Compound	Space group	System	experimental value	Functional	Remark	Electron affinity [eV]
(11-20) α-alane surface	-	4.5 Å film	-	AM05	-	3.36
(10-10) wurtzite aluminum phosphide surface	-	10.0 Å film	-	PBEsol+D3	-	4.01
low quartz (silica)	-	(0001) surface, 10.9 Å film	SiO2 (amorphous): electron affinity 0.9 eV (298 K)	RPBE	-	4.34
4H-lead(II) iodide	P6₃mc	free-standing 2D crystal, 2 layers	-	PBE+D3(BJ)	-	3.80
(100) In₄GaP₂As₃ surface	Imm2	4.2 Å film	-	r²SCAN	-	3.82
(110) chalcopyrite magnesium silicon nitride surface	-	6.5 Å film	-	AM05	doubtful	3.40
(11-20) CdSiCS surface	P3m1	6.7 Å film	-	AM05	-	3.63
(11-20) ordered Ga₀.₅Al₀.₅P surface	R3m	3.9 Å film	-	RPBE	-	3.50
boron arsenide (BAs)	P-6m2	free-standing 2D crystal, 2 layers	-	rev-vdW-DF2	doubtful	4.52
hafnia (HfO₂)	-	(100) thin film, about 9 Å thick, with Sn for the outermost Hf	-	revTPSS	-	4.85
GaAs	-	(10-10) film, about 10 Å thick	-	DFT-LDA	-	4.14
(0001) ilmenite-type zinc metatitanate surface	-	13.8 Å film	-	r²SCAN	-	3.21
alpha-tin monoselenide	-	free-standing 2D crystal, 3 layers	SnSe (orthorhombic (GeS-type, Pnma)): electron affinity 4.03 eV ((100) face, photoemission plus optical absorption)	HSE06@PBE	-	3.44
YSc2InN4	I-4m2	(100) surface, 4.6 Å film	-	GGA-PBEsol	-	2.63
3R-molybdenum disulphide	R3m	free-standing 2D crystal, 2 layers	MoS2 (P63/mmc): electron affinity 4 eV	DFT-LDA	doubtful	4.43
Janus PtSSe	P3m1	sheet, 2 layers	-	GGA-PBE	doubtful	5.36